DFT results

r²SCAN run on Bi2O2Se (space group I4/mmm), -3% biaxial strain in the (110) plane finished: lowest optical phonon frequency at Γ (imaginary shown as negative) = 36.61 1/cm, isotropic average of the lattice thermal conductivity tensor at 300 K = 3.211 W m-1 K-1, lattice contribution to the thermal conductivity normal to the c axis at 300 K = 3.910 W m-1 K-1, phonon thermal conductivity along the c-axis at 300 K = 1.813 W m-1 K-1, direction-averaged lattice contribution to the thermal conductivity at 300 K with every element isotopically pure = 3.240 W m-1 K-1; vs experimental value: unstrained Bi2O2Se (I4/mmm): thermal conductivity 1 W/(m K) (polycrystal, 295 K, measured total); unstrained Bi2O2Se (I4/mmm): thermal conductivity 1.74 W/(m K) (single crystal, in the basal plane, 300 K, frequency-domain thermoreflectance), thermal conductivity 0.92 W/(m K) (single crystal, along c, 300 K, frequency-domain thermoreflectance)